Computed values

Crystal	Space group	Functional	Result	measured
S$_{2}$VZr	P6$_{3}$/mmc, No. 194	r2SCAN meta-GGA	highest magnetic moment on any atom 2.17 μ_B; μ$_{0M}$ 0.00 T; absolute value of the spin polarization at E$_{F}$ 0.0 %; energy of the lowest non-ferromagnetic order relative to the ferromagnetic state -199.9 meV per magnetic atom	-
ZrMnP	Pnma	DFT (PBE)	highest magnetic moment on any atom 1.96 μ_B; μ$_{0M}$ 0.52 T; absolute value of the spin polarization at E$_{F}$ 23 %; energy of the lowest non-ferromagnetic order relative to the ferromagnetic state 34 meV per magnetic atom	saturation moment per atom 0.6333 μB (orthorhombic TiNiSi-type, single crystal, 50 K, magnetometry)
Ni$_{2}$SiTi$_{3}$	Fd$\bar{3}$m, No. 227	r2SCAN meta-GGA	highest magnetic moment on any atom 0.42 μ_B; μ$_{0M}$ 0.28 T; absolute value of the spin polarization at E$_{F}$ 35 %; energy of the lowest non-ferromagnetic order relative to the ferromagnetic state 9 meV per magnetic atom	-
Co$_{2}$Na$_{2}$O$_{5}$	Ccc2, No. 37	r2SCAN meta-GGA	highest magnetic moment on any atom 2.68 μ_B; μ$_{0M}$ 0.00 T; energy of the lowest non-ferromagnetic order relative to the ferromagnetic state -574 meV per magnetic atom	-
H$_{4}$NaTi	P4/mmm, No. 123	r2SCAN meta-GGA	highest magnetic moment on any atom 0.44 μ_B; μ$_{0M}$ 0.00 T; absolute value of the spin polarization at E$_{F}$ 0.0 %; energy of the lowest non-ferromagnetic order relative to the ferromagnetic state -24 meV per magnetic atom	-
Ce$_{3}$Sn	Pm$\bar{3}$m, No. 221	r2SCAN meta-GGA	highest magnetic moment on any atom 1.38 μ_B; μ$_{0M}$ 0.50 T; absolute value of the spin polarization at E$_{F}$ 41 %; energy of the lowest non-ferromagnetic order relative to the ferromagnetic state 37 meV per magnetic atom	-
CuF$_{6}$Na$_{2}$Ni	P2$_{1}$/c, No. 14	r2SCAN+U	highest magnetic moment on any atom 1.73 μ_B; μ$_{0M}$ 0.00 T; energy of the lowest non-ferromagnetic order relative to the ferromagnetic state -24 meV per magnetic atom	-
Co$_{3}$Li$_{5}$Mn$_{2}$O$_{10}$	C2, No. 5	r2SCAN meta-GGA	highest magnetic moment on any atom 2.59 μ_B; μ$_{0M}$ 0.00 T; energy of the lowest non-ferromagnetic order relative to the ferromagnetic state -8 meV per magnetic atom	-